DFT results

With WC, we obtain for tin ditelluride (SnTe2) in No. 140 a D(E) averaged from about 0.2 eV below to about 0.2 eV above EF of 0.231 states/eV per atom. With MGGAC, we obtain for BaIrO2 in No. 63 (+2% biaxial strain parallel to (010)) a D(E) averaged from about 0.2 eV below to about 0.2 eV above EF of 0.419 states/eV per atom. Calculations on WRu in P4/nmm with DFT (PBEsol) yield a D(E) averaged from about 0.2 eV below to about 0.2 eV above EF of 1.120 states/eV per atom and a mean magnitude of the group velocity on the Fermi surface of 4.097 10⁵ m/s. Calculations on Sr2Cr2O5 in No. 47 with r2SCAN meta-GGA yield a D(E) averaged from about 0.2 eV below to about 0.2 eV above EF of 0.541 states/eV per atom, a near-EF spin polarization of 98.22 % and a largest single-site spin moment (m_max) of 2.399 μB. With DFT-LDA, we obtain for Y5LiIn4 in No. 123 (at 2 GPa) a D(E) averaged from about 0.2 eV below to about 0.2 eV above EF of 0.706 states/eV per atom. Calculations on PtNb2Te6 in No. 12 with DFT-LDA yield a D(E) averaged from about 0.2 eV below to about 0.2 eV above EF of 0.542 states/eV per atom. With BEEF-vdW, we obtain for NbPt in No. 10 a D(E) averaged from about 0.2 eV below to about 0.2 eV above EF of 0.605 states/eV per atom. Calculations on Sc4RhCo2Hg in No. 166 (+2.4% biaxial strain parallel to (0001)) with DFT (PBEsol) yield a D(E) averaged from about 0.2 eV below to about 0.2 eV above EF of 0.667 states/eV per atom, a near-EF spin polarization of -4.36 %, a largest single-site spin moment (m_max) of 0.529 μB, a ΔE vs. the undeformed cell of 10.37 meV atom⁻¹ and a mean in-plane stress σ∥ (positive = tensile) of 4.062 GPa. With HSE06 hybrid DFT, we obtain for LuZnSn in No. 194 a D(E) averaged from about 0.2 eV below to about 0.2 eV above EF of 0.347 states/eV per atom. With r²SCAN+rVV10, we obtain for Sb2AsBi in No. 122 (remark: doubtful) a D(E) averaged from about 0.2 eV below to about 0.2 eV above EF of 0.576 states/eV per atom. With HSEsol, we obtain for Al2Cu3 in No. 166 a D(E) averaged from about 0.2 eV below to about 0.2 eV above EF of 0.220 states/eV per atom. As measured, Sr2CoWO6 (P21/c) has an ordered moment of 2.35 μB (powder, for Co, 4 K, neutron diffraction). Calculations on strontium cobalt tungstate (Sr2CoWO6) in No. 225 with DFT (PBEsol) yield a D(E) averaged from about 0.2 eV below to about 0.2 eV above EF of 0.424 states/eV per atom, a near-EF spin polarization of -97.30 % and a largest single-site spin moment (m_max) of 2.580 μB. With r2SCAN meta-GGA, we obtain for AuLi8 in No. 139 a D(E) averaged from about 0.2 eV below to about 0.2 eV above EF of 0.373 states/eV per atom. With DFT (PBEsol), we obtain for Ru5RhPt2 in No. 156 (+2.25% axial strain along [11-20] at fixed cross-section) a D(E) averaged from about 0.2 eV below to about 0.2 eV above EF of 1.042 states/eV per atom, a ΔE vs. the undeformed cell of 10.74 meV atom⁻¹ and an axial stress under uniaxial loading (tensile positive) of 11.01 GPa. Calculations on wolfram (W) in No. 227 with DFT (PBEsol) yield a D(E) averaged from about 0.2 eV below to about 0.2 eV above EF of 1.396 states/eV per atom. With r2SCAN meta-GGA, we obtain for In2Te in No. 42 a D(E) averaged from about 0.2 eV below to about 0.2 eV above EF of 0.285 states/eV per atom and a mean magnitude of the group velocity on the Fermi surface of 6.968 10⁵ m/s.